Crystal; Symmetry; Case; Functional; Remark; Result; experimental value
Ba2HfSTe2Se; Immm; +0.8% biaxial strain in the (010) plane; DFT-r2SCAN; -; volume 33 Å³ per atom; -
Al₂MoTi₃; P4/mmm; 2 GPa; DFT-r2SCAN; -; change in volume -1.454 %; -
WPtGe; Pnma; -; HSE03+SOC; -; theoretical band gap 0.0 eV; -
CdTaNO2; P4mm; -; SevenNet-l3i5 (machine-learned potential); -; volume 14 Å³ per atom; -
ZrSrSb₂; R-3m; -; MACE-MPA-0 (machine-learned potential); -; formation energy -0.8 eV per atom; -
Ru₆MoCr; P-6m2; under uniaxial strain of +1% in the [11-20] direction; DFT-r2SCAN; -; "density of states within about 0.2 eV of the Fermi level 1.045 states/eV per atom; energy relative to the unstrained cell 1.807 meV/atom; uniaxial stress, positive in tension 4.141 GPa"; -
In₅Au₃Ag₃Pt; P3m1; -; DFT-r2SCAN; -; formation energy -0.1 eV per atom; -
PtSnS₂Te₂; P2/m; in the TiPtS₂Te₂ lattice; r²SCAN+D3(BJ); -; theoretical band gap 0.0 eV; -
IrCa₂O₄; I4/mmm; -; MACE-MPA-0 (machine-learned potential); -; formation energy -2.1 eV per atom; -
C₃H₉ClSn; P2₁/m; -; HSE06+D3; -; volume 12 Å³ per atom; -
W₂MnMgO₈; P2; spin spiral, turn angle 120°; PBEsol+U; -; "largest spin moment on one atom 4.583 μB; energy relative to the parallel start -6.703 meV per Mn atom"; -
Sb₄Te₃; R-3m; +3.6% shear deformation between [11-20] and [0001]; DFT-r2SCAN; -; "mean distance to the nearest neighbour 3.002 Å; shortest distance from Sb to its first shell of neighbours 2.920 Å; longest distance from Sb to its first shell of neighbours 3.185 Å"; -
Sn₃Au₃NiIn₂; P3m1; -; DFT-PBEsol; -; density of states within about 0.2 eV of the Fermi level 0.451 states/eV per atom; -
B₄Al₃Sb₄As₃; Imm2; -; DFT-PBEsol; -; density of states within about 0.4 eV of the Fermi level 0.128 states/eV per atom; -
HfTiMo2Si4; Pmm2; at 3 GPa; DFT-PBEsol; -; volume 15 Å³ per atom; -
Rh₂La₂MgLiSi₄; C222; -; HSEsol; -; density of states within about 0.2 eV of the Fermi level 0.465 states/eV per atom; -
PbHgSrBa; F-43m; -; PET-OMAD-S (machine-learned potential); -; bulk modulus 28 GPa; -
NbCr₂TiO₈; C222; 3 GPa; DFT-PBEsol; -; "density of states within about 0.4 eV of the Fermi level 0.302 states/eV per atom; spin polarisation near the Fermi level 98.06 %; largest spin moment on one atom 2.343 μB"; -
Ba₂Fe₂O₅ (dibarium ferrite); P4/mmm; ++−− spin pattern; DFT-PBEsol; -; "largest spin moment on one atom 3.092 μB; density of states within about 0.4 eV of the Fermi level 0.467 states/eV per atom"; BaFeO2.5 (monoclinic vacancy-ordered perovskite, P21/c): ordered moment = 4.2 μB (for Fe, 300 K, neutron powder diffraction)
Zr2InSe4; P2/m; -; MACE-MPA-0 (machine-learned potential); -; lowest optical phonon at the zone centre (negative if imaginary) 31.23 cm⁻¹; -
SeO₄; C2/c; -; B3LYP; not the ground state; largest spin moment on one atom 0.521 μB; -
VIn₃O₇; R3m; -2% (0001) biaxial strain; PBEsol+DMFT; -; "largest lasting moment of a d shell in the paramagnet 0.032 μB; largest instantaneous moment of a d shell 1.472 μB"; -
Zn₃CdSe₄; I-42m; -; WC; doubtful: it includes the strain energy of another functional's geometry; formation energy -0.6 eV per atom; -
YSc2Ga2N5; I4/mmm; -; TASK; -; theoretical smallest direct gap 0.967 eV; -
Al₂WCo₂; I4/mmm; -; PBEsol+DMFT; -; theoretical band gap 0.0 eV; -
Y4Ag3Cd; P4/mmm; -; PET-MAD-S 1.6 (machine-learned potential); -; "elastic constant C44 34.96 GPa; Poisson's ratio (Hill average) 0.307; longitudinal speed of sound in a polycrystal 3.914 km/s; transverse speed of sound in a polycrystal 2.067 km/s; elastic Debye temperature 237.0 K"; -
IrMoTaMn; P-43m; -; DFT-r2SCAN; doubtful; volume 15 Å³ per atom; -
AgPdHf; I4mm; under uniaxial strain of +1% in the [110] direction; HSE12s; -; "density of states within about 0.2 eV of the Fermi level 0.279 states/eV per atom; mean Fermi velocity 6.871 10⁵ m/s"; -
PdIn5; P4/mmm; -0.75% uniaxial strain along [110]; DFT-HSE06; -; density of states within about 0.2 eV of the Fermi level 0.348 states/eV per atom; -
Pt₃Co₇Fe₂; Cm; -2% (001) biaxial strain; HSE12s; -; theoretical band gap 0.0 eV; -
SnC₆Si; Amm2; under uniaxial strain of +1% in the [010] direction; rev-vdW-DF2; -; volume 16 Å³ per atom; -
Ga₇PAs₄Sb₂; R3m; -; GFN1-xTB (tight binding); -; volume 25 Å³ per atom; -